Calculated properties

Q: What does PBEsol give for Pd2Al [Cmc21] (remark: without LO-TO splitting)?
A: The top zone-centre optical mode is 335 cm-1.

Task: estimate the r²SCAN+D3(BJ) result for Hf3 S2 Se3 Te1 [P3m1] (-1.6% biaxial strain parallel to (0001)) (remark: without LO-TO splitting).
Answer: top zone-centre optical mode 314 cm-1

Task: estimate the PET-OMAD-S (machine-learned potential) result for Ru1 Zr2 [I4/mmm] (remark: without LO-TO splitting).
Answer: top zone-centre optical mode 235 cm-1

Task: estimate the PET-OMat-S (machine-learned potential) result for Al1 In1 O3 [R3m] (remark: without LO-TO splitting).
Answer: top zone-centre optical mode 634 cm-1

Q: What does PBEsol give for In2 N4 Sc1 Y1 [I4/mmm] (at p = 16 GPa) (remark: without LO-TO splitting)?
A: The top zone-centre optical mode is 543 cm-1.

Q: What does PBEsol give for As2 Ba2 Ca2 O1 [I4/mmm] (remark: without LO-TO splitting)?
A: The top zone-centre optical mode is 326 cm-1.

Q: What does r2SCAN give for LuScCu2O2Se2 [P4mm] (remark: without LO-TO splitting)?
A: The top zone-centre optical mode is 561 cm-1.

Q: What does MACE-MPA-0 (machine-learned potential) give for LaNiRuSi2 [I-4m2] (on the lattice of LaNiRuGe2) (remark: without LO-TO splitting)?
A: The top zone-centre optical mode is 305 cm-1.

Task: estimate the HSE06 result for Mo1 Si2 Ti3 [Fmm2] (-1% uniaxial strain parallel to [010]) (remark: without LO-TO splitting).
Answer: top zone-centre optical mode 469 cm-1

Task: estimate the HSE06+D3(BJ) result for Ga1 In3 S1 Se3 [R3m] (+3% [1-100]/[0001] shear strain) (remark: without LO-TO splitting).
Answer: top zone-centre optical mode 287 cm-1

Q: What does r2SCAN give for Nb4InGa [C2/m] (remark: without LO-TO splitting)?
A: The top zone-centre optical mode is 221 cm-1.

Q: What does HISS give for Ca3Sn [Pm-3m] (remark: without LO-TO splitting)?
A: The top zone-centre optical mode is 227 cm-1.

Q: What does SevenNet-l3i5+D3(BJ) (machine-learned potential) give for Ca1 Cl1 I1 [C2/m] (uniaxial strain ∥ [001]: +3%, transverse dimensions constant) (remark: without LO-TO splitting)?
A: The top zone-centre optical mode is 222 cm-1.

Q: What does PET-OMat-S (machine-learned potential) give for Cu1 V3 [Cmmm] (remark: without LO-TO splitting)?
A: The top zone-centre optical mode is 266 cm-1.

Task: estimate the PET-OMAD-S (machine-learned potential) result for Hf2 Si1 [I4/mcm] (+2.4% (001) biaxial strain, out-of-plane dimension fixed) (remark: without LO-TO splitting).
Answer: top zone-centre optical mode 312 cm-1

Q: What does PBEsol give for TiRh2In [Fm-3m] (remark: without LO-TO splitting)?
A: The top zone-centre optical mode is 205 cm-1.

Q: What does PET-MAD-S 1.6 (machine-learned potential) give for Ag1 F6 Sb1 [R-3] (at p = 6 GPa) (remark: without LO-TO splitting)?
A: The top zone-centre optical mode is 656 cm-1.

Q: What does r2SCAN give for Al1 Au1 [P-6m2] (remark: without LO-TO splitting)?
A: The top zone-centre optical mode is 238 cm-1.

Task: estimate the MACE-MPA-0 (machine-learned potential) result for Ga3 Ir1 La1 [I4mm] (lattice fixed to that of LaNiGa₃) (remark: without LO-TO splitting).
Answer: top zone-centre optical mode 240 cm-1

Task: estimate the PBEsol result for L10 TiAl (remark: without LO-TO splitting).
Answer: top zone-centre optical mode 310 cm-1

Task: estimate the PET-OMat-S (machine-learned potential) result for Cd3 Mg1 S1 Se3 [R3m] (-1% biaxial strain parallel to (0001)) (remark: without LO-TO splitting).
Answer: top zone-centre optical mode 297 cm-1

Experimentally, C1 Si1 (3-layer polytype, F-43m) at ambient pressure has a highest zone-centre phonon of 795 cm⁻¹ (Raman).
Task: estimate the MEAM (force field) result for C1 Si1 [Imm2] (at p = 5 GPa) (remark: without LO-TO splitting).
Answer: top zone-centre optical mode 1217 cm-1

Task: estimate the EAM (force field) result for Ag2 Au1 [C2/m] (-2.25% (001) biaxial strain, out-of-plane dimension fixed) (remark: without LO-TO splitting).
Answer: top zone-centre optical mode 188 cm-1

Q: What does optB86b-vdW give for L12 PtPd3 [Pm-3m] (-3% biaxial strain in the (001) plane) (remark: without LO-TO splitting)?
A: The top zone-centre optical mode is 233 cm-1.